Q: What does an estimate of Ce³⁺'s light (r2SCAN+U ΔSCF and a learned potential's force constants, scaled to measurement) give for Al₅Gd₃O₁₂ (space group #230)?
A: The est. Ce(III) 5d-to-4f transition energy in emission is 2.16 eV.

Task: estimate the an estimate of Ce³⁺'s light (PBEsol ΔSCF and a learned potential's force constants, scaled to measurement) result for CaSrLi₃PN₄ (space group #4).
Answer: est. Ce(III) 5d-to-4f transition energy in emission 1.34 eV